When CsRbAuI [F-43m] is calculated with WC, the calculated electronic band gap is 2.88 eV.
When CaAu3Si [I4mm] is calculated with HSE06 (remark: doubtful: it relaxed to a cell whose proportions differ from the given one's by over 8%), the calculated electronic band gap is 0.00 eV.
When LuOH [R-3m] is calculated with r2SCAN, the calculated electronic band gap is 3.17 eV.
We ran r²SCAN+rVV10 on Ga2O3 [Pbcn] (+2% uniaxial strain along [001]) and found that its calculated electronic band gap is 3.17 eV. In the lab, unstrained Ga2O3 (C2/m) shows a band gap of 4.9 eV (direct).
When SrCaCdAsSb [Cmc21] is calculated with HSE06, the calculated electronic band gap is 1.17 eV.
We ran DD-r²SCANH on Fr2CsScF6 [I4/m] and found that its calculated electronic band gap is 10.93 eV.
When Hf5Au [P4/mmm] is calculated with vdW-DF3-opt1, the calculated electronic band gap is 0.00 eV.
We ran HSE06 on MgZn3S4 [P-43m] and found that its calculated electronic band gap is 3.59 eV. When Zn0.75Mg0.25S (alloy, P63mc) is measured, the band gap is 3.95 eV (film, 300 K, optical transmission).
When famatinite-type Cu3AsSe4 (+0.8% uniaxial strain parallel to [001]) is calculated with HISS (remark: doubtful), the calculated electronic band gap is 0.97 eV. In the lab, unstrained Cu3AsSe4 (I-42m) shows a band gap of 0.88 eV (298 K).
We ran PBEsol on NaMgSb [F-43m] and found that its calculated electronic band gap is 1.09 eV.
We ran r²SCAN+D3(BJ)+SOC on RbZnScBr6 [P312] and found that its calculated electronic band gap is 3.22 eV.
We ran HSE12+SOC on Ca6PtAg [Amm2] (+0.75% uniaxial strain along [010]) and found that its calculated electronic band gap is 0.00 eV.
We ran GLLB-SC on HfPtSi [F-43m] (at 5 GPa) and found that its calculated electronic band gap is 1.70 eV.
We ran PBEsol+D3(BJ) on LaZn4In [Cmmm] and found that its calculated electronic band gap is 0.00 eV.
When Ba2ScO3 [Immm] (+1.5% uniaxial strain parallel to [001]) is calculated with HSE06, the calculated electronic band gap is 0.00 eV.
We ran M05 on PbGeSiN4 [Imma] and found that its calculated electronic band gap is 2.52 eV.
We ran PBEsol on Ca2SbPtN2 [Pmmm] and found that its calculated electronic band gap is 0.00 eV.
When OsFeP4 [P2/m] is calculated with r2SCAN, the calculated electronic band gap is 0.64 eV.
When rock-salt indium monoarsenide [Fm-3m] (-4.5% [110] uniaxial strain, lateral dimensions fixed) is calculated with optB88-vdW, the calculated electronic band gap is 0.00 eV. As measured, unstrained InAs (phase not stated) has a band gap of 0.36 eV (typical value).
We ran HSEsol on RbPSe3 [Immm] (at the lattice parameters of RbPS3) and found that its calculated electronic band gap is 1.14 eV.
We ran LDA on Al2PSbO8 [Cmmm] and found that its calculated electronic band gap is 2.04 eV.
We ran LDA on Cu5Ga [Cmmm] (biaxial ε∥ = +1%, (001) plane) and found that its calculated electronic band gap is 0.00 eV.
When KMgSb [P4/nmm] is calculated with HSE06, the calculated electronic band gap is 1.86 eV.
We ran evGW0@r²SCAN on Li2CdSnS3Se [Cm] and found that its calculated electronic band gap is 3.34 eV.
When Mg2Ta2O7 [Fd-3m] is calculated with LDA, the calculated electronic band gap is 2.90 eV.
When GeSe2 (germanium(IV) selenide) [P41212] is calculated with OFR2, the calculated electronic band gap is 1.09 eV. Experiment gives GeSe2 (P21/c) a band gap of 2.74 eV (at an unstated temperature).
When RuPtO4 [Cmmm] (at 2 GPa) is calculated with HSE12s+SOC (remark: doubtful), the calculated electronic band gap is 1.18 eV.
We ran r²SCAN-L on TaAl2 [P4/mmm] and found that its calculated electronic band gap is 0.00 eV.
When HfSSe [Pnma] is calculated with HSE06, the calculated electronic band gap is 1.58 eV.
When ordered Cd0.75Mg0.25O [Pmmm] is calculated with HSE06, the calculated electronic band gap is 1.26 eV.
When TiIr [Cmmm] (biaxial ε∥ = +0.75%, (001) plane) is calculated with GAM, the calculated electronic band gap is 0.00 eV. Experiment gives unstrained TiIr (phase not stated) a band gap of 0 eV (a metal, no gap).
When ordered Mg0.5Zn0.5S [Pna21] (biaxial ε∥ = -0.5%, (001) plane) is calculated with HISS, the calculated electronic band gap is 4.59 eV.